CeLaTeF4 (R3m) was studied in r²SCAN+U, where its modulus of rigidity equals 42 GPa and its tensile modulus equals 110 GPa. KSrP (F-43m) was studied in r²SCAN, where its V/N equals 33.9 Å^3/atom. Within HSE, LiBPO4F (Cc) is found to have a theoretical minimum direct energy gap of 8.68 eV. Sb2O3 (Cmcm) was studied in GGA-PBE, where its V/N equals 28.7 Å^3/atom. Experiment gives Sb2O3 (Fd-3m) a volume of 17.34 Å³/atom (diffraction). PtLaGe (I41md) was studied in phonons alone in r²SCAN, at 300 K, where its electron λ_mfp (300 K, r2SCAN) equals 2.2 nm. ZnAuPa (P63/mmc) was studied in r²SCAN, where its density equals 13.55 g/cm³, its energy above the convex hull of competing phases equals -8 meV per atom, its E_coh per atom equals 4.11 eV/atom and its N(E_F) equals 0.76 per eV per atom. Within r²SCAN, half-Heusler BiCoHf (F-43m) is found to have a density of 12.74 g/cm³, an energy above the convex hull of competing phases of -47 meV per atom and an E_coh per atom of 4.78 eV/atom. Within HSE, TiCuKI6 (R3) is found to have a theoretical minimum direct energy gap of 1.57 eV.